Simulation summary

## rock salt InN
DFT-LDA results
V/N: 12 Å^3/atom
expt.: InN (P63mc): volume = 15.39 Å³/atom (diffraction)

## InGa5N6 (R3), -0.8% biaxial strain in the (11-20) plane
GLLB-SC results
hole effective mass (harmonic mean over directions): 0.408 m_e

## Co2PtNiSi4 (Pm), -2.4% uniaxial strain along [010]
DFT (PBEsol) results
V/N: 12 Å^3/atom

## Ni3Ag3Sn2 intermetallic (Pmm2)
DFT (PBE) results
V/N: 16 Å^3/atom

## ZnSnO3 (zinc tin oxide) (C2/m)
MACE-MPA-0 (machine-learned potential) results
min. optical phonon freq. at Γ (imag. as negative): 71.79 1/cm

## Cs2SnCl6 (cesium tin chloride) (Fm-3m)
GW (G0W0 from PBE) results
calculated band gap: 4.9 eV
expt.: optical gap = 4.4 eV (cubic vacancy-ordered perovskite, powder, optical absorption)

## Ge3SiO8 (Cmmm), +0.5% biaxial strain in the (001) plane
rigid-ion Morse (force field) results
E_strain: 0.678 meV per atom
average of the two in-plane principal stresses (tension taken as positive): 2.352 GPa

## Sr2HfSnO6 (strontium hafnium tin oxide) (I4/m)
DFT (PBEsol) results
average electron effective mass: 0.38 m_e

## B20 NiSi, ε_[001] = +2%, uniaxial
PET-OMat-S (machine-learned potential) results
E_strain: 1.166 meV per atom
uniaxial stress (+ tensile, − compressive): 1.489 GPa

## Tb3Fe2Si7 (terbium iron silicide) (Cmmm)
DFT (PBE) results
V/N: 17 Å^3/atom

## GeSi (I-4m2)
Tersoff (force field) results
elastic constant C44: 68.22 GPa

## YSc3AlN5 (yttrium scandium aluminum nitride) (Cm), +1% equibiaxial strain in (010), other strain components zero
SCAN results
calculated lowest direct bandgap: 1.457 eV

## As3BiCa3P2Zn6 (P31m), ε_[11-20] = +1.6%, uniaxial
DFT (PBE) results
average strain perpendicular to the loading direction: -0.361 %

## C2SiTi (P3m1)
DFT (PBEsol) results
remark: doubtful
average electron effective mass: 1.02 m_e

## CaAgGaSb2 (P3m1), +2% biaxial strain in the (0001) plane, other dimensions held
DFT (PBEsol) results
average nearest-neighbour interatomic distance: 2.815 Å
shortest Ca–X distance (X in the first shell): 3.157 Å
longest Ca bond length in the first coordination shell: 4.001 Å

## Ga3AlAs4 (Pmm2), +2% uniaxial strain along [100]
PET-OMAD-S (machine-learned potential) results
V/N: 23 Å^3/atom

## In2Si2O7 (C2/m), -3% biaxial strain in the (100) plane
DFT-LDA results
longest In bond length in the first coordination shell: 2.206 Å
ε_zz (z normal to the (100) plane): 2.774 %

## CPbSeSn (R3m)
rev-vdW-DF2 results
E_f: 0.6 eV/atom

## YInN2 (yttrium indium nitride) (P4/mmm)
PET-OMat-S (machine-learned potential) results
E_f: -0.7 eV/atom

## MgCdZn2O4 (magnesium cadmium zinc oxide) (Amm2), ε_[010] = -0.8%, uniaxial
DFT (PBEsol) results
remark: without LO-TO splitting
highest optical phonon frequency at Γ: 574 1/cm

## InGaAlAs3 (indium gallium aluminum arsenide) (P3m1)
SevenNet-0 (machine-learned potential) results
elastic constant C44: 17.85 GPa

## Ag9CuIn2Sn4 intermetallic (Cm)
DFT (PBEsol) results
V/N: 19 Å^3/atom

## LiO2 (lithium oxide) (Fd-3m)
MACE-MPA-0 (machine-learned potential) results
V/N: 18 Å^3/atom
expt.: LiO2 (Fm-3m): volume = 8.59 Å³/atom (diffraction)

## NiCdO4 (nickel cadmium oxide) (Amm2), at a pressure of 5 GPa
vdW-DF-C09 results
mean density of states in a window of roughly ±0.2 eV centred on E_F: 0.487 states/eV per atom
spin polarisation in the vicinity of the Fermi level: -10.18 %
largest single-site spin moment (m_max): 0.133 μB